[HISS] RhBiS₂ (No. 166), Mn-for-Rh substitution, Mn doping level: 25% (remark: doubtful): net spin magnetisation per cell = 3.904 Bohr magnetons
[PET-OMat-S (machine-learned potential)] Zr₄CN (No. 109): bulk modulus = 161 GPa
[DFT (PBEsol)] La₂Zn₂AsSbO₂ (No. 99): enthalpy of formation = -1.83 eV atom⁻¹
[DFT (PBEsol)] MgZrN2, (001) film, about 11 Å thick ({11-20} on the underlying hexagonal axes), with Cd for the outermost Mg: average nearest-neighbor distance ⟨dNN⟩ = 2.082 Å, distance between the outermost atomic planes = 9.521 Å, minimum distance d_min from a substitution site to any atom in the rest of the slab = 2.226 Å
[rMS-RPBEl] TaWMo2Se8 (Imm2), Al substituting for Mo, 1 in 4 (remark: doubtful: the cells may differ in a second way, such as a distortion that only some of them made, so their differences needn't come from the stated change): density of states within about 0.4 eV of the Fermi energy = 0.504 states/eV per atom
[r2SCAN meta-GGA] SrMgAu (No. 62), (010) face, 4.5 Å thick layer: workfunction = 2.26 eV
[r2SCAN+rVV10] Cr₃AgO₈ (No. 2), vanadium-for-Cr substitution (6-fold site), substituted fraction x = 1/9: substitution energy = -0.78 eV
[HSE06 hybrid DFT] antifluorite magnesium germanide (No. 225): calculated largest gap near EF = 0.531 eV, calculated HOMO-LUMO gap = 0.531 eV [lab value: band gap = 0.54 eV (polycrystal)]
[optB88-vdW] Mg₃RhPt₂ (No. 164), (101̄0) face, 7.6 Å thick layer: workfunction = 4.21 eV
[TM] ZrMoO₄ (No. 141), (110) face, 3.5 Å thick layer: largest on-site spin moment = 1.618 Bohr magnetons
[r2SCAN+SOC] ordered AlAs₀.₅Sb₀.₅ (No. 166), Bi-for-Sb substitution, substituted fraction x = 1/13: density of states within about 0.4 eV of the Fermi energy = 0.325 states/eV per atom
[DD-r2SCANH] Be₂La₂O₅ (No. 15), P-for-O substitution (site 3 of 4), substituted fraction x = 1/20 (remark: doubtful): calculated largest gap near EF = 2.713 eV
[HSE06 hybrid DFT] Rb₂HOCl (No. 11): enthalpy of formation = -1.62 eV atom⁻¹
[vdW-DF-C09] Sr₃YZn₄ (No. 123), (110) face, 13.2 Å thick layer: calculated energy band gap = 0.00 eV
[PET-OMat-S (machine-learned potential)] Ca2PtNiN (P4/mmm), neutral Ca vacancy, 30-atom cell, from the pure elements: E_f = 3.70 eV
[r2SCAN meta-GGA] MgCdZn₂O₄ (No. 6), N-for-O substitution (next to 2 Cd, 1 Mg and 1 Zn), N doping level: 25%: unit-cell parameter a = 5.462 Å, b = 3.219 Å, lattice parameter c = 5.893 Å, average nearest-neighbor distance at the 4-coordinate dopant site = 2.058 Å, change in cell volume per atom = 0.530 %
[DFT-LDA] In₄Ga₄Se₅Te₃ (No. 6), Sb-for-Te substitution (site 3 of 3), substituted fraction x = 1/6: calculated HOMO-LUMO gap = 0.000 eV
[DFT-LDA] RbKSb₂S₄ (No. 5), (100) face, 19.0 Å thick layer (remark: doubtful: it includes the strain energy of another functional's geometry): E_surf = 0.26 J/m2
[r2SCAN-L] Mg₂Sc₂Pd (No. 139) (remark: doubtful: it includes the strain energy of another functional's geometry): enthalpy of formation = -0.36 eV atom⁻¹
[HSE06 hybrid DFT] PbSnO3 (C2/c), neutral Pb-on-Sn antisite (site 1 of 2), 40-atom cell, from the pure elements: E_f = 2.91 eV
[r2SCAN meta-GGA] Zr4Bi2Sb (I-42d), Sn substituting for Sb, 1 in 4: unit-cell parameter a = 8.753 Å, lattice parameter c = 8.798 Å, average nearest-neighbor distance at the 8-coordinate dopant site = 3.001 Å, change in cell volume per atom = 0.011 %
[vdW-DF3-opt2] Ca₈Y (No. 139), neutral interstitial O atom, 27-atom simulation cell: density of states within about 0.4 eV of the Fermi energy = 1.308 states/eV per atom
[rVV10] Sb₆S₃Se₂Te₄ (No. 8), 2D sheet, 2-layer: calculated energy band gap = 0.38 eV
[HSE06 hybrid DFT] Rb2Ag2HfS4 (C222), Cs substituting for Rb, 1 in 8: calculated largest gap near EF = 2.796 eV, calculated HOMO-LUMO gap = 2.796 eV
[MACE-MPA-0 (machine-learned potential)] RbNaTlBi (No. 160): lowest Γ-point phonon frequency excluding acoustic modes (imaginary reported as negative) = 40.75 cm⁻¹
[vdW-DF2] Zr3Ti2Ag (P4/mmm), (110) surface, 8.7 Å film (remark: doubtful: it includes the strain energy of another functional's geometry): E_surf = 1.32 J/m2
[r2SCAN meta-GGA] Eu₂CN₂Cl₂ (No. 12), (100) face, 9.4 Å thick layer: electron affinity χ = 1.31 eV
[MACE-MPA-0 (machine-learned potential)] V₂Pt₉Ga (No. 123): Hill-averaged shear modulus GH = 90.64 GPa, E_VRH = 241.5 GPa, C11 = 344.8 GPa, C12 = 195.4 GPa, C13 = 189.5 GPa, C33 = 321.0 GPa
[HSE06 hybrid DFT] Ta₂WMn, thin film exposing the (100) face, thickness ≈ 9 Å, indexed as {110} in the underlying cubic cell, Re substituted for the outermost Mn: workfunction = 4.92 eV
[HSE06 hybrid DFT] Sc₄IrCo₂ (No. 166), neutral Ir on the Sc site (11-fold site), supercell size: 28 atoms, reference: pure elements (remark: doubtful: it includes the strain energy of another functional's geometry): E_f = 0.21 eV
[DFT (PBEsol)] PtNiCu₃ (No. 44), (010) face, 7.0 Å thick layer: workfunction = 4.96 eV
[v2-sregTM] Hf₂TiSe₂Te₄, 2D sheet: density of states within about 0.4 eV of the Fermi energy = 0.260 states/eV per atom